Computed values

[PBE] tetragonal CaPd2Ge2 (calcium palladium germanide) (No. 139): atomic volume = 20 Å^3/atom
[PBE+D3(BJ)] cubic Mg2C (magnesium carbide) (No. 225): atomic volume = 13 Å^3/atom
[r2SCAN] cubic BN (No. 216), at 4 GPa: atomic volume = 6 Å^3/atom [experimental value: BN (F-43m) at ambient pressure: volume = 5.91 Å³/atom (diffraction)]
[PBEsol] cubic Nb (No. 229): atomic volume = 18 Å^3/atom [experimental value: volume = 18.07 Å³/atom (diffraction)]
[PBE+D4] Sr2NH (R-3m), +1.2% uniaxial strain along [11-20]: atomic volume = 20 Å^3/atom
[PET-OMAD-S (machine-learned potential)] AlB2-type HfB2, -1.6% uniaxial strain along [0001]: atomic volume = 10 Å^3/atom [experimental value: unstrained HfB2 (P6/mmm): volume = 9.90 Å³/atom (diffraction)]
[MACE-MPA-0 (machine-learned potential)] rhombohedral Ba2N (barium nitride) (No. 166), -1.2% biaxial strain in the (0001) plane: atomic volume = 35 Å^3/atom [experimental value: unstrained Ba2N (R-3m): volume = 35.03 Å³/atom (293 K, diffraction)]
[SevenNet-0 (machine-learned potential)] trigonal HfTi2N3 (hafnium titanium nitride) (No. 164): atomic volume = 10 Å^3/atom
[r2SCAN] α-Zr (P63/mmc), +1% biaxial strain in the (0001) plane: atomic volume = 24 Å^3/atom [experimental value: unstrained Zr (P63/mmc): volume = 23.28 Å³/atom (diffraction)]
[PBEsol] cubic AlSb: atomic volume = 29 Å^3/atom [experimental value: volume = 28.86 Å³/atom (diffraction)]
[PBEsol] Rh3Ag (P4/mmm): atomic volume = 14 Å^3/atom
[PBEsol] tetragonal Si2GeSn (No. 115): atomic volume = 24 Å^3/atom